Simulation summary

InGaSeTe (Cm, no. 8), atomically thin sheet, 3 layers by optB86b-vdW (remark: doubtful) -> ionisation energy 5.14 eV
InGaS2 (R3m), sheet, 2 layers by PBE+D3 (remark: doubtful) -> ionisation energy 5.77 eV
β-silicon nitride (P6$_{3}$/m, no. 176), (0001) surface, 5.8 Å film by LDA -> ionisation energy 6.62 eV
Ga2AlP2As (Cm), (010) surface, 5.9 Å film by GGA-PBEsol -> ionisation energy 5.37 eV
thorium germanate (I4$_{1}$/a, no. 88), (001) surface, 5.7 Å film by HSE06 -> ionisation energy 7.70 eV
Pb2SSe (P3m1), (11-20) surface, 7.6 Å film by SCAN -> ionisation energy 4.76 eV
rutile titanium dioxide (P4$_{2}$/mnm, no. 136), (110) surface, 16.2 Å film by LDA -> ionisation energy 7.63 eV; vs experiment: ionisation energy 7.67 eV (single crystal, (110) face, UPS work function plus XPS valence-band edge)
BiSbTe$_{3}$ (R3m, no. 160), atomically thin sheet, 1 layer by r²SCAN+D3(BJ) (remark: doubtful) -> ionisation energy 5.22 eV
Al6P3Sb2As (C2), (100) surface, 18.4 Å film by GGA-PBE -> ionisation energy 5.18 eV
GaAlO3, (100) film, about 12 Å thick (on the ordered crystal's own axes), with In for the outermost Al by GGA-PBE -> ionisation energy 6.57 eV
ferroelectric lithium niobate (R3c, no. 161), (11$\bar{2}$0) surface, 10.4 Å film by GGA-PBE -> ionisation energy 6.67 eV
gallium(II) sulfide (R$\bar{3}$m, no. 166), atomically thin sheet, 2 layers by r²SCAN+rVV10 -> ionisation energy 6.19 eV; vs experiment: GaS (P63/mmc): ionisation energy 6.5 eV (ultraviolet photoemission in ultrahigh vacuum)
SnGeSe2 (R3m), (11-20) surface, 4.1 Å film by HSE06@PBE -> ionisation energy 5.27 eV
magnesium titanate, thin (0001)-oriented layer, about 9 Å thick, with Ge for the outermost Mg by r²SCAN+rVV10 -> ionisation energy 6.52 eV
Sn$_{2}$SSe$_{3}$ (P2$_{1}$/m, no. 11), atomically thin sheet, 1 layer by rev-vdW-DF2 (remark: doubtful) -> ionisation energy 6.30 eV
LiF (Fm-3m), (110) surface, 15.6 Å film by HSE06@PBE -> ionisation energy 8.99 eV; vs experiment: LiF (Fm-3m): ionisation energy 12.3 eV (approximate; called work function, vacuum level to valence band top)
Janus SnSSe (P3m1), sheet, 4 layers by LDA (remark: doubtful) -> ionisation energy 5.79 eV
silicon (Ia$\bar{3}$, no. 206), (001) surface, 10.0 Å film, hydrogen-capped by optB86b-vdW -> ionisation energy 4.46 eV
yttrium oxide (P$\bar{4}$2$_{1}$c, no. 114), (001) surface, 5.9 Å film by GGA-PBEsol -> ionisation energy 4.12 eV
TlInS2-II (R-3m), (11-20) surface, 5.8 Å film by HSE06 -> ionisation energy 5.26 eV
orthorhombic antiperovskite Ca$_{3}$NAs, (001) surface, 6.6 Å film by HSE06@PBE -> ionisation energy 2.63 eV
AlGaAs$_{2}$ (Cm, no. 8), (010) surface, 17.9 Å film by optB88-vdW -> ionisation energy 5.17 eV
sodium aurate (C2/m, no. 12), (100) surface, 6.0 Å film by PBE0@PBE -> ionisation energy 7.37 eV
YScInN$_{3}$, thin (010)-oriented layer, about 7 Å thick (on the ordered crystal's own axes) by LDA -> ionisation energy 4.33 eV
ZrO2, (100) film, about 7 Å thick by GGA-PBEsol -> ionisation energy 5.89 eV
GeSi3 (Pmn21), (100) surface, 7.8 Å film, hydrogen-capped by GGA-PBEsol -> ionisation energy 4.63 eV
GeSiO4 (Cmmm), (100) surface, 12.1 Å film by HSE06@PBE -> ionisation energy 9.45 eV
Sc5GaN6 (C2/m), (100) surface, 6.8 Å film by vdW-DF2 -> ionisation energy 3.58 eV
KO3Cl phase II (R3m), (11-20) surface, 17.1 Å film by r²SCAN -> ionisation energy 6.61 eV
InAlN$_{2}$ (P3m1, no. 156), (11$\bar{2}$0) surface, 6.6 Å film by GGA-PBE -> ionisation energy 5.32 eV
AlBN$_{2}$ (Cm, no. 8), (010) surface, 5.4 Å film by HSE06@PBE -> ionisation energy 5.92 eV
4H-zinc selenide, (10$\bar{1}$0) surface, 10.3 Å film by GGA-PBEsol -> ionisation energy 5.56 eV; vs experiment: ZnSe (F-43m): ionisation energy 6.76 eV